| compound | symmetry | case | method | remark | result | experimental value |
|---|---|---|---|---|---|---|
| RbZnBr3 | P63/mmc | - | PET-OMat-S (machine-learned potential) | - | elastic constant C11 25.57 GPa; elastic constant C12 9.57 GPa; elastic constant C13 4.72 GPa; elastic constant C33 37.37 GPa; elastic constant C44 -2.39 GPa; highest zone-centre vibration of the computed cell 186.1 cm⁻¹ | - |
| C54 TiSi2 | Fddd | neutral vacant silicon site (Vac_{Si}), 36-atom supercell | DFT-PBE | - | mean outward shift of the defect site's first shell of neighbours -0.025 Å; largest shift of a host atom 0.110 Å | - |
| α-AgF2 | - | 2D slab, 2-layer | DFT (LDA) | - | cleavage energy 0.68 J/m2 | - |
| SnSi2Ge3 | P3m1 | (11-20) surface, film thickness: 4.1 Å, termination: H | DFT-r2SCAN | - | electron affinity 2.96 eV | - |
| Ga3AsSb2 | I-4m2 | neutral antimony antisite on the gallium site (Sb_{Ga}) (next to 4 Sb), 30-atom supercell, referenced to the pure elements | DFT-r2SCAN | - | defect formation energy 2.28 eV | - |
| BiInSe3 | - | calcium-on-indium substitution (Ca_{In}) in a sheet, biaxially strained in plane by -0.8%, doped at 1 in 7 | DFT (LDA) | doubtful | net spin moment of the cell 0.000 μB; largest spin moment on one atom 0.000 μB | - |
| chalcopyrite ZnSnAs2 | I-42d | (110) surface, 6.2 Å film | rSCAN | doubtful: it includes the strain energy of another functional's geometry | surface energy 0.70 J/m2 | - |
| NaCl | - | (001) surface, t_film = 11.2 Å | DFT-PBEsol | - | theoretical smallest direct gap 5.014 eV | bulk NaCl (Fm-3m): band gap 8.81 eV |
| CdTe | - | (110) surface, t_film = 4.7 Å | PBEsol+D3(BJ) | - | electron affinity 3.29 eV | CdTe (zinc blende, F-43m): electron affinity 4.28 eV (300 K) |
| tetragonal SnO | - | - | DFT (LDA) | doubtful: it includes the strain energy of another functional's geometry | energy of formation -1.61 eV/atom | formation enthalpy -285.8 kJ/mol, or -1.481 eV/atom (romarchite) |
| CdHg2Zn2Te5 | Imm2 | - | HSE06@PBE | - | theoretical widest gap near the Fermi level 0.937 eV; theoretical gap between filled and empty levels 0.937 eV | - |
| Ga2MoO6 | P42/mnm | cadmium-on-gallium substitution (Cd_{Ga}), 1 out of 8 | DFT-PBE | - | lattice constant a 4.694 Å; lattice constant c 9.128 Å; mean distance from the doped site to its 6 nearest neighbours 2.242 Å; change in volume per atom 4.285 % | - |
| PdTaNbS6 | - | neutral palladium antisite on the sulfur site (Pd_{S}) (site 1 of 6) in a sheet, 27-atom supercell | DFT-PBE | doubtful: the average over energy may be far from the value at the Fermi level itself, and can even change the other way | density of states within about 0.4 eV of the Fermi level 0.181 states/eV per atom | - |
| Ta3Nb2 | C2/m | lead-on-tantalum substitution (Pb_{Ta}) (site 2 of 2), 1 out of 15 | DFT (LDA) | - | substitution energy 0.41 eV | - |
| TiVO4 | I-4m2 | - | DFT-PBEsol | - | lattice constant a 3.754 Å; lattice constant c 9.388 Å; density 4.087 g/cm³; mean distance to the nearest neighbour 1.915 Å; shortest distance between two atoms 1.908 Å | - |
| AlOCl | Pmmn | - | rev-vdW-DF2 | - | volume 14.9 Å³/atom | volume 16.71 Å³/atom (diffraction) |
| LaRhSi3 | I4mm | (100) surface, t_film = 12.7 Å | rVV10 | - | work function 4.05 eV | - |
| HfZrNb2O8 | P422 | neutral vacant niobium site (Vac_{Nb}), 24-atom supercell, referenced to the pure elements | AM05 | doubtful: it includes the strain energy of another functional's geometry | defect formation energy 2.62 eV | - |
| TaWGe2Si2 | Amm2 | (010) surface, t_film = 9.3 Å | DFT-PBE | - | work function 4.25 eV | - |
| Bi3SbSeSTe4 | - | sheet | DFT (LDA) | doubtful | electron affinity 4.54 eV | - |
| NaCl-type AgCl | - | manganese-on-silver substitution (Mn_{Ag}), 1 out of 16 | DFT-PBEsol | doubtful: the moment doesn't fit the electron count, so bands are partly filled on this k-mesh | net spin moment of the cell 4.963 μB; largest spin moment on one atom 4.279 μB | - |
| η-AuSn4 | Ccce | (001) surface, t_film = 6.7 Å | DFT-PBE | - | mean distance to the nearest neighbour 2.736 Å; distance between the film's outermost nuclei 4.904 Å; shortest distance between two atoms 2.721 Å | - |
| YGa2 | P6/mmm | (11-20) surface, t_film = 6.3 Å | optB88-vdW | - | density of states within about 0.2 eV of the Fermi level 0.828 states/eV per atom | - |
| Ge7Si | P3m1 | P substituting for Si, 1 in 4 | DFT-PBEsol | doubtful | net spin moment of the cell 0.320 μB; largest spin moment on one atom 0.022 μB | - |
| CoCuSbAs | P3m1 | (11-20) surface, t_film = 3.8 Å | DFT-PBE | - | density of states within about 0.2 eV of the Fermi level 0.660 states/eV per atom | - |
| CoNiB2 | Amm2 | - | DFT-PBE | - | density of states within about 0.2 eV of the Fermi level 0.516 states/eV per atom; mean Fermi velocity 3.348 10⁵ m/s | - |
| Zn2SeTe | P3m1 | neutral vacant zinc site (Vac_{Zn}) (next to 1 Se and 3 Te), (0001)-oriented, in-plane biaxial strain of +3%, supercell size 36 atoms | WC | - | theoretical widest gap near the Fermi level 0.623 eV; theoretical gap between filled and empty levels 0.000 eV | undoped ZnSe0.5Te0.5 (alloy, F-43m): band gap 2.12 eV |
| In3GaP2As2 | P-4m2 | germanium-on-gallium substitution (Ge_{Ga}), 1 out of 4 | rev-vdW-DF2 | doubtful: it includes the strain energy of another functional's geometry | substitution energy 1.02 eV | - |
| epsilon-InSe | - | 2D slab, 3-layer | r2SCAN+rVV10 | - | hole mass (harmonic mean over directions) 1.531 m_e | - |
| half-Heusler YNiBi | - | lead-on-bismuth substitution (Pb_{Bi}), 1 out of 8 | DFT-PBEsol | - | lattice constant a 6.396 Å; mean distance from the doped site to its 4 nearest neighbours 2.778 Å; change in volume per atom 0.321 % | - |
| bcc K | - | - | DFT (LDA) | - | density of states within about 0.4 eV of the Fermi level 0.728 states/eV per atom | - |
| Al4TeSeO2 | - | 2D slab | DFT-PBEsol | - | energy of formation -1.23 eV/atom | - |